1T-GeI2 / BLYP (remark: it relaxed far from the starting structure) / lattice parameter along the a axis: 4.455 Å / lattice constant c: 12.757 Å; vs experiment: a = 4.249 Å (CdI2 type)
beta-AgI (P63mc) / r2SCAN+D3 / lattice parameter along the a axis: 4.611 Å / lattice constant c: 7.550 Å; vs experiment: a = 4.58, c = 7.49 Å (hexagonal, X-ray diffraction)
monazite-type SrSeO4 / vdW-DF2 / lattice parameter along the a axis: 7.058 Å / unit-cell edge length b: 7.519 Å / lattice constant c: 8.862 Å / crystallographic angle β: 127.07 degrees; vs experiment: b = 7.34 Å (single crystal, single-crystal X-ray diffraction, on the paper's own axes)
cubic Cs2KMnF6 (No. 225) / vdW-DF-cx / lattice parameter along the a axis: 9.043 Å; vs experiment: a = 9.067 Å (single crystal, single-crystal X-ray diffraction)
CdCl2-type CoCl2 (R-3m) / r2SCAN+U+rVV10 / lattice parameter along the a axis: 3.555 Å / lattice constant c: 17.177 Å; vs experiment: a = 3.553, c = 17.39 Å (CdCl2 type)
LaRu4P12 (Im-3) / vdW-DF3-opt2 / lattice parameter along the a axis: 8.086 Å; vs experiment: a = 8.06 Å (filled skutterudite, high-pressure synthesis)
rock salt CaTe (No. 225) / PBE0 / lattice parameter along the a axis: 6.381 Å; vs experiment: a = 6.356 Å (NaCl type, 298 K)
Cu2MnAl Heusler alloy (Fm-3m) / r2SCAN+D3 / lattice parameter along the a axis: 5.868 Å; vs experiment: a = 5.937 Å (L2_1 Heusler)
hexagonal ZrIrSn (No. 190) / HSEsol / lattice parameter along the a axis: 7.279 Å / lattice constant c: 7.288 Å; vs experiment: a = 7.321, c = 7.322 Å (single crystal, single-crystal X-ray diffraction)
TlSe-type TlInTe2 / BEEF-vdW / lattice parameter along the a axis: 8.824 Å / lattice constant c: 7.403 Å; vs experiment: a = 8.494, c = 7.181 Å (diffraction)
beta-K3AlF6 / r2SCAN+D4 / lattice parameter along the a axis: 13.223 Å / lattice constant c: 8.549 Å
Pd2ZrIn (Fm-3m) / AM05 / lattice parameter along the a axis: 6.528 Å; vs experiment: a = 6.553 Å (polycrystal, powder X-ray diffraction)
orthorhombic Cs2ZnGe3Se8 (No. 19) / PBE+D3 / lattice parameter along the a axis: 7.585 Å / unit-cell edge length b: 12.431 Å / lattice constant c: 17.662 Å; vs experiment: a = 7.576, b = 12.619, c = 17.654 Å (293 K, diffraction, on the paper's own axes)
hexagonal Th7Rh3 (No. 186) / vdW-DF-cx / lattice parameter along the a axis: 9.914 Å / lattice constant c: 6.205 Å; vs experiment: a = 10.02 Å (D10_2)
hexagonal CuH (No. 186) / r2SCAN0 / lattice parameter along the a axis: 2.848 Å / lattice constant c: 4.547 Å; vs experiment: a = 2.893, c = 4.614 Å (wurtzite)
monoclinic CuHg(SeO3)2 (No. 14) / r2SCAN0 / lattice parameter along the a axis: 7.539 Å / unit-cell edge length b: 10.385 Å / lattice constant c: 7.479 Å / crystallographic angle β: 95.10 degrees